Simulation summary

We ran PBEsol on 2H-Ag (11-20) (5.7 Å thick) and found that its mean nearest-neighbor separation is 2.755 Å, its vertical distance between the film's topmost and bottommost nuclei is 4.083 Å and its shortest nearest-neighbor distance is 2.755 Å.
When the (100) surface of BaHCl (space group P4/nmm) (6.6 Å film) is calculated with PBE, the electron affinity (EA) is 1.36 eV.
When NbWSSe3 (space group No. 156) is calculated with optB88-vdW, the single-crystal elastic constant C44 is 9.19 GPa and the isotropic Poisson ratio (VRH) is 0.265.
We ran HSE06 on Ga2AlAs2Sb (100) (space group No. 119) (8.4 Å thick) and found that its ionization potential (IP) is 5.21 eV.
When W_Nb in YNbSe4 (space group No. 10) (site fraction 1/4) is calculated with optB88-vdW, the DOS near EF (about ±0.4 eV) is 0.306 states/eV per atom.
We ran PBEsol on Ge2Sn3SiN8 (space group No. 6) and found that its atomic volume is 13.9 Å³ per atom.
We ran HSE06 on a sheet of Sr2SbPSe6 and found that its computed energy band gap is 2.63 eV.
We ran PBEsol on As_N (next to 3 W and 2 Zr) in ZrWN2 (space group No. 187) (site fraction 1/16) and found that its a-axis length is 3.681 Å, its unit-cell edge length c is 4.467 Å, its avg. dopant–NN distance (5 neighbors) is 2.437 Å and its change in cell volume per atom is 4.282 %.
When neutral B_i in TiMoN2 (space group No. 164) (36-atom simulation cell) is calculated with r2SCAN, the DOS near EF (about ±0.4 eV) is 0.304 states/eV per atom.
We ran PBEsol on the (0001) surface of NaBi3 (space group P63/mmc) (8.4 Å film) and found that its DOS near EF (about ±0.2 eV) is 0.379 states/eV per atom.
We ran PBE on TiNi2Al3 (10-10) (space group No. 164) (4.8 Å thick) and found that its E_vac − EF is 4.41 eV.
When a 2D form of ordered In0.5Ga0.5Se (space group No. 160) (1 layer thick) is calculated with MS2 (remark: doubtful), the ionization potential (IP) is 6.26 eV.
We ran PBEsol on Zr_Nb (site 3 of 4) in ordered NbAs0.25P0.75 (space group No. 25) (25% Zr-doped, -2% (001) epitaxial strain ({001} in tetragonal indexing)) and found that its a-axis length is 3.271 Å, its unit cell dimension b is 3.290 Å, its unit-cell edge length c is 11.99 Å, its avg. dopant–NN distance (6 neighbors) is 2.621 Å and its change in cell volume per atom is 3.324 %.
We ran PET-OMat-S (machine-learned potential) on PtPdSi2 (space group No. 11) and found that its atomic volume is 15.2 Å³ per atom.
We ran PET-OMAD-S+D3(BJ) (machine-learned potential) on neutral V_Sb in rhombohedral Sb2Se3 (Sb-rich environment, 35 atoms per supercell) and found that its formation enthalpy is 1.34 eV.
We ran PBEsol on In substituting for Au in Au (space group Fm-3m) (12.5% In) (remark: doubtful: the k-mesh, or the interpolation on it, may be too coarse) and found that its DOS near EF (about ±0.4 eV) is 0.296 states/eV per atom.
We ran rev-vdW-DF2 on IrCuAl2 (110) (space group No. 67) (6.5 Å thick) and found that its E_vac − EF is 4.99 eV.
We ran PBE on the (001) surface of CoNiGeSi (space group P21) (9.2 Å film) and found that its surface energy γ is 0.98 J/m^2.
Experimentally, LaAl3 (P63/mmc) has a formation enthalpy of -176 kJ/mol (powder, direct calorimetry). When Ni3Sn-type LaAl3 (space group No. 194) is calculated with PBE, the heat of formation is -0.46 eV atom⁻¹.
When neutral V_O in O3-NaCoO2 (space group No. 166) (pure-element reservoirs, 28-atom supercell) is calculated with PBEsol, the formation enthalpy is 3.59 eV.
We ran PET-MAD-S 1.6 (machine-learned potential) on neutral V_N in delta-TiN (N-rich environment, 32 atoms per supercell) and found that its formation enthalpy is 2.61 eV.
We ran PET-OMAD-S (machine-learned potential) on Cu2ClI (space group Pmc21) and found that its VRH shear modulus G is 12.01 GPa and its Hill Young's modulus EH is 33.52 GPa.
We ran PBEsol on SnGeSi2O8 (space group No. 1) and found that its computed energy band gap is 3.22 eV.
When CdGeN2 (11-20) (space group No. 160) (6.7 Å thick) is calculated with PBE, the electron affinity (EA) is 4.92 eV.